Calculated properties

With HSEsol, we obtain for monoclinic germanium monophosphide a V/N of 21.4 Å3/atom. Experimentally, it has a volume of 20.75 Å³/atom (90 K, diffraction).